Computed values

DFT (PBEsol) gives the L12 Ag₃In(111) surface (film thickness 9.6 Å) a work function of 4.57 eV.
PET-OMAD-S (machine-learned potential) gives the neutral point defect In_As (site 1 of 5) in In₃Ga₅As₈ (No. 38) (32-atom simulation cell, with respect to the elemental phases) a defect formation energy of 1.98 eV.
r2SCAN meta-GGA gives the point defect Sn_Mg (site 3 of 3) in MgZnO₂ (No. 6) (substitution level 1/6) a substitution energy of 4.64 eV.
MEAM (force field) predicts that Fe3Co2Ni (P4/mmm) has a bulk modulus of 201 GPa.
SevenNet-0 (machine-learned potential) gives WCrSi₄ (No. 65) a bulk modulus of 222 GPa.
revPBE predicts that CdPbSSe (No. 160) has a computed band gap of 0.61 eV.
DFT-LDA predicts that GeBi₂Se₂Te₂ (No. 160) has a shear modulus (Hill average) of 28.41 GPa, a Young's modulus (Hill average) of 70.22 GPa, an elastic constant C11 of 94.21 GPa, an elastic constant C12 of 25.02 GPa and an elastic constant C13 of 29.15 GPa.
r2SCAN meta-GGA gives Hg₇SeSTe₅ (No. 8) a mean distance from S to its 4 nearest neighbours of 2.622 Å and a mean distance from Se to its 4 nearest neighbours of 2.713 Å.
DFT (PBEsol) predicts that the point defect N_C (site 4 of 5) in Al₄HfZrC₅ (No. 160) (6.67% N doping) has a lattice constant a of 3.308 Å, a lattice constant c of 40.71 Å, a mean distance from the doped site to its 5 nearest neighbours of 2.047 Å and a change in volume per atom of -0.855 %.
DFT (PBE) gives the HfPtBi(110) surface (No. 107) (film thickness 9.7 Å) a mean distance to the nearest neighbour of 2.811 Å, a distance between the film's outermost nuclei of 7.458 Å and a shortest distance between two atoms of 2.589 Å.
DFT (PBEsol) predicts that the neutral point defect Hᵢ in rock salt YAs (32-atom supercell) has a density of states within about 0.4 eV of the Fermi level of 0.141 states/eV per atom.
rigid-ion Morse (force field) gives SnGeSi₆O₁₆ (No. 5) a bulk modulus of 8 GPa.
HSE06@PBE predicts that ZrGeO₄ (No. 88) has a computed band gap of 5.70 eV.
DFT (PBE) predicts that the neutral point defect Si_Ti (site 1 of 2) in ZrTi₃Si₈ (No. 21) (24-atom supercell) has a density of states within about 0.4 eV of the Fermi level of 0.393 states/eV per atom.
r2SCAN+rVV10 gives BN (No. 187) an elastic constant C44 of 7.21 GPa and a Poisson's ratio (Hill average) of 0.219. Measurements on BN (cubic, F-43m) find a Poisson's ratio of 0.15.
DFT (PBE) gives a 2D form of Sb₂Te₃ a computed band gap of 0.78 eV.
PBE+D3(BJ) predicts that the neutral point defect Va_N in Mg₃NF₃ (No. 221) (28-atom supercell) (remark: doubtful) has a net spin moment of the cell of 0.491 μB and a largest spin moment on one atom of 0.093 μB.
DFT (PBE) gives scheelite-type YVO₄ a highest zone-centre vibration of the computed cell of 809.1 cm⁻¹.
DFT (PBEsol) gives a (112̄0) slab of greenockite (CdS) (film thickness 4.1 Å) an ionization energy of 6.16 eV. In experiments on CdS (P63mc), the ionisation energy is 7.26 eV (photoemission).
DFT (PBEsol) gives Sc₈AlInN₁₀ (No. 10) a computed band gap of 0.30 eV.
MACE-MPA-0 (machine-learned potential) predicts that OsPtO₄ (No. 65) has a lowest optical phonon at the zone centre (negative if imaginary) of 99.31 cm⁻¹.
PET-MAD-S 1.6+D3(BJ) (machine-learned potential) gives a 2D form of PbSiCS (No. 160) (thickness 1 layer) an energy of formation of 0.42 eV/atom.
DFT-LDA predicts that the (10-10) surface of wurtzite ZnS (P63mc) (9.8 Å film) has an ionization energy of 5.94 eV. Experimentally, ZnS (phase not stated) has an ionisation energy of 7.5 eV (photothreshold).
r2SCAN meta-GGA gives TaNbP2 (Cm) a volume of 15.8 Å³/atom.